We ran PBEsol on NdZnAsO [P4/nmm] and found that its lattice constant a is 3.976 Å, its lattice constant c is 8.757 Å, its density is 7.210 g/cm³, its mean distance to the nearest neighbour is 2.417 Å and its shortest distance between two atoms is 2.297 Å. As measured, it has a = 4.03, c = 8.949 Å (powder).